{"formula": "indium gallium nitride InGa₂N₃", "sg": "Cmc2₁, no. 36", "xc": "r2SCAN", "calculated smallest direct gap [eV]": 1.39}
{"formula": "V₆Fe₇ intermetallic", "sg": "R3̄m, no. 166", "case": "single platinum impurity atom", "xc": "r2SCAN", "platinum heat of solution [eV]": -1.09, "Pt dissolution enthalpy under solute-saturated conditions [eV]": 0.89, "volume change per Pt solute atom [Å³]": 5.2}
{"formula": "zirconium thallium oxide Zr₃TlO", "sg": "Cmcm, no. 63", "xc": "r2SCAN", "total magnetic moment per atom [μB/atom]": 0.00}
{"formula": "chalcopyrite BeSiP₂", "xc": "HSE06", "calculated smallest direct gap [eV]": 1.85}
{"formula": "BaMnS2", "sg": "Pnma", "xc": "r2SCAN", "largest atom-resolved magnetic moment [Bohr magnetons]": 4.01, "J_s [T]": 0.00, "energy of the lowest non-ferromagnetic order relative to the ferromagnetic state [meV per magnetic atom]": -152}
{"formula": "calcium gallium nitride Ca₃GaN₃", "sg": "P2₁/c, no. 14", "xc": "r2SCAN", "total magnetic moment per atom [μB/atom]": 0.00}
{"formula": "scandium titanium nitride ScTiN", "sg": "Pnma, no. 62", "xc": "r2SCAN", "G [GPa]": 48, "elastic modulus [GPa]": 127}
{"formula": "Nb₃Ga₂ intermetallic", "sg": "P4/mbm, no. 127", "xc": "r2SCAN", "G [GPa]": 107, "elastic modulus [GPa]": 268}
{"formula": "zirconium silicide ZrSi₂", "sg": "P6₄22, no. 181", "xc": "r2SCAN", "volume [Å³ per atom]": 16.6, "expt.": "ZrSi2 (Cmcm): volume = 16.71 Å³/atom (diffraction)"}
{"formula": "Sc2AlH2", "sg": "I4/mmm", "case": "(103) surface", "xc": "r2SCAN", "workfunction [eV]": 3.73}
{"formula": "MgHf", "sg": "P4/nmm", "xc": "r2SCAN", "ρ_calc [g cm⁻³]": 7.49, "formation energy ΔE_cp relative to the most competing phases [meV atom⁻¹]": -7, "E_coh [eV per atom]": 4.04, "DOS at E_F [per eV per atom]": 0.38}
{"formula": "CsTl3Bi2", "sg": "Cmmm", "xc": "r²SCAN+rVV10", "volume [Å³ per atom]": 37.1}
{"formula": "Ba₈Ca₈Mo₇PoF₅₆", "sg": "P1, no. 1", "xc": "r²SCAN+U", "remark": "the magnetic order is undecided", "largest atom-resolved magnetic moment [Bohr magnetons]": 1.73, "J_s [T]": 0.21, "energy of the lowest non-ferromagnetic order relative to the ferromagnetic state [meV per magnetic atom]": 0.0}
{"formula": "ScSbS₃", "sg": "P2₁/m, no. 11", "xc": "r²SCAN+rVV10", "bulk modulus B [GPa]": 36}
{"formula": "K₂TeS₃", "sg": "Pnma, no. 62", "xc": "r²SCAN+rVV10", "G [GPa]": 12, "elastic modulus [GPa]": 31}
{"formula": "iron nickel arsenide Fe₄Ni₁₅As", "sg": "P4/mmm, no. 123", "xc": "r2SCAN", "remark": "the magnetic order is undecided", "largest atom-resolved magnetic moment [Bohr magnetons]": 3.22, "J_s [T]": 1.21, "spin polarization ratio at the Fermi energy (absolute value) [%]": 54, "energy of the lowest non-ferromagnetic order relative to the ferromagnetic state [meV per magnetic atom]": 1}